With DFT-LDA, we obtain for ScB3As4 (space group Imm2) (at 3 GPa) a calculated band-gap energy of 0.00 eV. Calculations on Sr2TiN2Br2 (space group I4/mmm) (at 10 GPa) with r2SCAN meta-GGA yield a calculated band-gap energy of 0.39 eV. Calculations on BaCu (space group P63/mmc) with PBE+SOC yield a calculated band-gap energy of 0.00 eV. With optB88-vdW, we obtain for Nb4P2O (space group P-6m2) (at 2 GPa) a calculated band-gap energy of 0.00 eV. With DFT-LDA, we obtain for CoPdNi6 (space group P4/mmm) a calculated band-gap energy of 0.00 eV. Calculations on Na3F2Cl (space group Immm) (Imm2 order) with HSE06@PBE yield a calculated band-gap energy of 6.16 eV. Calculations on Cd5HgSe6 (space group P-3m1) (at 1 GPa) with DFT (PBEsol) yield a calculated band-gap energy of 0.00 eV. With rSCAN, we obtain for In2NAs (space group Pmn21) a calculated band-gap energy of 0.00 eV. Calculations on Hg2AuBi (space group F-43m) with WC yield a calculated band-gap energy of 0.00 eV. In experiments on unstrained SnO2 (tetragonal, P42/mnm), the band gap is 3.6 eV. Calculations on rutile tin dioxide (space group P42/mnm) (-1.2% biaxial strain in the (110) plane) with GW (G0W0@PBE) yield a calculated band-gap energy of 2.71 eV. Calculations on ordered Sn0.5Ge0.25Si0.25O2 (space group Cmm2) (+3% biaxial strain in the (010) plane) with SCAN yield a calculated band-gap energy of 1.06 eV. Experimentally, MgZn2O3 (alloy, P63mc) has a band gap of 3.99 eV (film, optical transmission). With DFT (PBE), we obtain for MgZn2O3 (space group Cm) a calculated band-gap energy of 1.41 eV. Calculations on ordered MoS0.75Te1.25 (space group Pm) (-1.5% biaxial strain in the (001) plane) with PBE+D3(BJ) yield a calculated band-gap energy of 0.58 eV. Calculations on VReS4 (space group P-6m2) with DFT (PBE) yield a calculated band-gap energy of 0.00 eV. Calculations on WTiO4 (space group Cmmm) (-1% biaxial strain in the (010) plane) with DFT (PBEsol) yield a calculated band-gap energy of 0.00 eV. Calculations on ordered Hg0.5Zn0.5Se (space group R3m) with HSE06 hybrid DFT yield a calculated band-gap energy of 0.77 eV. Calculations on AlBN2 (space group P3m1) (-1.2% biaxial strain in the (0001) plane) with HSE06 hybrid DFT yield a calculated band-gap energy of 5.35 eV. Measurements on unstrained ZnS (4H, P63mc) find a band gap of 3.85 eV. With HSE06@PBE, we obtain for 4H-ZnS (space group P63mc) (+1.5% biaxial strain in the (0001) plane) a calculated band-gap energy of 3.46 eV. Experiment gives MgO2 (Pa-3) an optical gap of 4.41 eV (nanostructure, UV-Vis absorption). With HSE06@PBE, we obtain for cubic magnesium peroxide (-0.5% biaxial strain in the (110) plane) a calculated band-gap energy of 6.60 eV. With DFT (PBEsol), we obtain for LiBiV2O7 (space group C2) (+1.6% uniaxial strain along [001]) a calculated band-gap energy of 2.30 eV. Calculations on CdSnSTe (space group P4/mmm) (on the lattice of PbSnSTe) with DFT (PBE) yield a calculated band-gap energy of 0.00 eV. Calculations on yttrium orthoaluminate (space group R-3c) with GW (G0W0@PBE) yield a calculated band-gap energy of 7.15 eV. As measured, Cs2PtCl6 (Fm-3m) has an optical gap of 2.16 eV (powder). With HSE06@PBE, we obtain for cesium hexachloroplatinate (space group Fm-3m) a calculated band-gap energy of 3.44 eV. Measurements on CuGa0.5Al0.5O2 (alloy, R-3m) find a band gap of 2.84 eV (optical absorption). Calculations on ordered CuGa0.5Al0.5O2 (space group P-3m1) with RPBE yield a calculated band-gap energy of 1.12 eV. In experiments on SnSe (Pnma), the band gap is 0.99 eV (orthorhombic (GeS-type, Pnma), single crystal, 20 K, x-polarised optical absorption). Calculations on orthorhombic tin selenide (space group Pnma) with r2SCAN+rVV10 (remark: doubtful: the k-points may have missed a band edge, or a crossing of bands) yield a calculated band-gap energy of 1.01 eV. As measured, unstrained ZrO2 (tetragonal, P42/nmc) has a band gap of 5.78 eV (direct). Calculations on t-zirconia (-4.5% biaxial strain in the (100) plane, other dimensions held) with GW (G0W0@PBE) yield a calculated band-gap energy of 5.49 eV. Experiment gives Si0.5Ge0.5 (alloy, amorphous) an optical gap of 1.43 eV (film, hydrogenated a-Si,Ge:H, about 50 at.% Ge, magnetron sputtered, Tauc plot). Calculations on zinc-blende Si0.5Ge0.5 (space group F-43m) with GW (G0W0@PBE) yield a calculated band-gap energy of 1.01 eV. With DFT (PBE), we obtain for ordered SnS0.375Se0.375Te0.25 (space group Pm) (-1.5% uniaxial strain along [100]) (remark: doubtful: the k-points may have missed a band edge, or a crossing of bands) a calculated band-gap energy of 0.38 eV. As measured, unstrained LiNbO3 (R3c) has a band gap of 4.0 eV (approximate). Calculations on ferroelectric lithium niobate (+2.4% biaxial strain in the (10-10) plane) with HSE06@PBE yield a calculated band-gap energy of 5.30 eV. Calculations on ScGe2SbTe5 (space group P3m1) (+1% uniaxial strain along [11-20]) with PBE0 (remark: doubtful: the k-points may have missed a band edge, or a crossing of bands) yield a calculated band-gap energy of 1.24 eV. Calculations on a 2D sheet of BiSbS3 (+1.6% biaxial strain in its plane) with BLYP yield a calculated band-gap energy of 1.13 eV. Calculations on tetragonal cesium superoxide (+2% biaxial strain in the (001) plane) with r2SCAN meta-GGA yield a calculated band-gap energy of 0.00 eV.